Simulation summary

Ca2 Cd1 Sb2 in #36
functional: HSE06
volume: 30.1 Å³/atom
measured: Ca2 Cd1 Sb2 (Pnma): volume = 29.25 Å³/atom (120 K, diffraction)

Ba1 Co4 P8 Sr1 in #123, 12 GPa
functional: r2SCAN
volume: 15.4 Å³/atom

Co1 O1 Sc2 in #166
functional: r2SCAN
volume: 13.6 Å³/atom

lithium gallium sulfide in #115
functional: PBEsol
volume: 19.8 Å³/atom
measured: LiGaS2 (Pna21): volume = 20.01 Å³/atom (diffraction)